First-principles data

ordered Sn0.5Ge0.5O2 in P21/c, (001) biaxial strain, ε = -0.8% / PET-MAD-S 1.6 (machine-learned potential) / energy relative to the unstrained cell 1.853 meV/atom / mean in-plane stress, positive in tension -3.874 GPa
Al1 O8 Sc1 Ta2 in P2 / DFT (PBEsol) / formation energy -3.1 eV per atom
Mo1 S4 Sn1 in P2/m / r²SCAN+rVV10 / formation energy -0.6 eV per atom
trigonal Te in P3121 / optB88-vdW / volume 35 Å³ per atom [lab value: volume 33.77 Å³/atom (diffraction)]
In2 Pd1 in C2/m, in the AgIn2 lattice / DFT-LDA / density of states within about 0.2 eV of the Fermi level 0.407 states/eV per atom / mean Fermi velocity 8.678 10⁵ m/s
Bi2InGaO6 in P-6m2, at 3 GPa / PET-OMat-S (machine-learned potential) / volume 15 Å³ per atom
Al1 N3 Sc1 Y1 in C2/m, ε_[001] = +1.2%, uniaxial / DFT (PBE) / longest distance from Y to its first shell of neighbours 2.422 Å / mean transverse strain -0.405 %
Hf1 O3 Pb1 in I4/m / DFT (PBEsol) (remark: doubtful) / energy relative to the Pm-3m structure 49.78 meV/atom
N7 Sc6 Y1 in R-3m / DFT (PBEsol) / density of states within about 0.4 eV of the Fermi level 0.043 states/eV per atom
Ni1 Pt2 Si4 Ti1 in Pm / PET-OMat-S (machine-learned potential) (remark: without LO-TO splitting) / highest zone-center phonon frequency 401 cm⁻¹
2H-Ge, ε_[11-20] = +2%, uniaxial / DFT (PBE) / mean transverse strain -0.330 %
Ni3 Ru1 Si8 in Cmmm / RPBE / formation energy -0.3 eV per atom
CrMoS6 in P4/mmm, at 4 GPa / vdW-DF-C09 (remark: doubtful) / density of states within about 0.2 eV of the Fermi level 0.958 states/eV per atom
Hf2 Mo1 N5 Nb2 in I4mm, in the Hf2ZrNb2N5 lattice / DFT (PBE) / mean distance to the nearest neighbour 2.202 Å / mean distance from the Mo site to its 6 nearest neighbours 2.262 Å
La1 O3 Sc1 in C2/m / r2SCAN meta-GGA / mean electron effective mass 1.05 electron masses
tetragonal FeSi2 / DFT (PBEsol) (remark: without LO-TO splitting) / highest zone-center phonon frequency 554 cm⁻¹